Calculated properties

With hybrid DFT (HSE06), we obtain for Pb3WN4 (space group I-43m) a net magnetic moment of 0.00 μB per atom.
Calculations on Ge7 Ru13 Ti8 (space group P$\bar{1}$) with DFT (r2SCAN) yield a net magnetic moment of 0.00 μB per atom.
With DFT (r2SCAN), we obtain for Ba1 Ge1 N1 Pt1 Sc2 Th1 (space group P4/nmm) a formation energy of -1.28 eV per atom.
With hybrid DFT (HSE06), we obtain for O6 Pd1 Sn2 Sr1 (space group Cmmm) a calculated band gap of 1.92 eV.
Calculations on the (110) surface of Tl2CdTiTe4 (space group I-42m) with r2SCAN+rVV10 (remark: may be polar) yield a surface energy of 0.57 J/m².
With DFT (r2SCAN), we obtain for a (110)-oriented surface of Ca1 O6 Te1 Ti1 (space group Pna2$_1$) a surface energy of 1.24 J/m².
Calculations on the neutral N vacancy in Ca1 In1 N1 (space group Cmcm) (in the nitrogen-rich limit) with r2SCAN+rVV10 yield a formation energy of 2.13 eV.
Calculations on alpha-PbO2-type GeO$_2$ with an optimally tuned hybrid (PBE-based) yield a tuned share of exact exchange at short range of 26.5 % and a spread of the Wannier function that it's tuned on of 0.80 Å².
Calculations on Au1 Bi2 Te5 (space group R$\bar{3}$m) with r2SCAN+rVV10 yield a bulk modulus of 49 GPa.
Calculations on Ge1 O4 Th1 (space group I4$_1$/amd) with HSEsol yield a calculated band gap of 5.82 eV.
With DFT (r2SCAN), we obtain for Ti29N31 (space group P4/mmm) a net magnetic moment of 0.00 μB per atom.
Calculations on As1 Bi1 O3 (space group P2$_1$2$_1$2) with DFT (r2SCAN) yield a shear modulus of 18 GPa and a Young's modulus of 44 GPa.
Calculations on the (01-12) surface of Zr2VRe3 (space group R-3m) with DFT (r2SCAN) yield a work function of 4.00 eV.
With r2SCAN+rVV10, we obtain for LiHCO3 (space group P-1) a bulk modulus of 36 GPa.
Calculations on a (10$\bar{1}$3)-oriented surface of C2 N2 Ta2 Zr3 (space group P$\bar{3}$m1) with DFT (r2SCAN) yield a work function of 3.08 eV.
Calculations on a (11$\bar{2}$0)-oriented surface of Te4 Tl4 Zr1 (space group R$\bar{3}$) with r2SCAN+rVV10 yield an ionization potential of 4.22 eV.
Calculations on Hg1 Mo2 Te4 (space group P$\bar{3}$m1) with r2SCAN+rVV10 yield a net magnetic moment of 0.00 μB per atom.
Calculations on As1 Cs2 In1 Te1 (space group Pbcm) with r2SCAN+rVV10 yield a formation energy of -0.85 eV per atom.
With DD-r2SCANH with spin-orbit coupling, we obtain for Ge1 O4 Zr1 (space group I4$_1$/a) a calculated band gap of 6.68 eV.
Calculations on a (001)-oriented surface of La2 Sb1 (space group I4/mmm) with r2SCAN+rVV10 yield a work function of 3.14 eV.
Calculations on Mo5 N15 Ti11 (space group I4mm) with DFT (r2SCAN) yield a shear modulus of 176 GPa and a Young's modulus of 445 GPa.
With r2SCAN+U, we obtain for O5 Ti4 (space group I4/m) a volume of 10.6 Å³ per atom.
With hybrid DFT (HSE06), we obtain for MgO2 (space group Pa-3) a calculated band gap of 6.38 eV. Measurements on MgO2 (Pa-3) find an optical gap of 4.41 eV (nanostructure, UV-Vis absorption).
With HSEsol, we obtain for In15BSbAs15 (space group R3m) a formation energy of -0.28 eV per atom.
Calculations on Al3 Ba4 F1 N2 O17 Si1 Sr4 Y4 (space group P1) with DFT (r2SCAN) yield a shear modulus of 71 GPa and a Young's modulus of 175 GPa.
Calculations on Ag at an interstitial site in S5 Se3 Sn4 (space group R3m) with r2SCAN+rVV10 (remark: may include the filling of a band) yield a binding energy of one added Ag atom of 0.08 eV.
Calculations on Ni1 S8 W4 (space group P$\bar{3}$m1) with DFT (r2SCAN) yield an energy of the cheapest swap of two unlike atoms of 6.03 eV.
Calculations on Ga16 In1 Os6 Sc6 (space group Fm$\bar{3}$m) with DFT (r2SCAN) yield a formation energy of -0.48 eV per atom.
With DFT (r2SCAN), we obtain for Hf3TaC4 (space group Cmmm) a volume of 12.1 Å³ per atom.
With r2SCAN+rVV10, we obtain for a (0001)-oriented surface of In1 Sc1 Se2 (space group P6$_3$/mmc) a surface energy of 0.25 J/m².
Calculations on a neutral S vacancy in W3MoS8 (space group P-6m2) (S-rich) with r2SCAN+D4 yield a formation energy of 3.08 eV.
Calculations on the (001) surface of Y5Ge4Se14 (space group P1) with r2SCAN+rVV10 yield a surface energy of 0.57 J/m².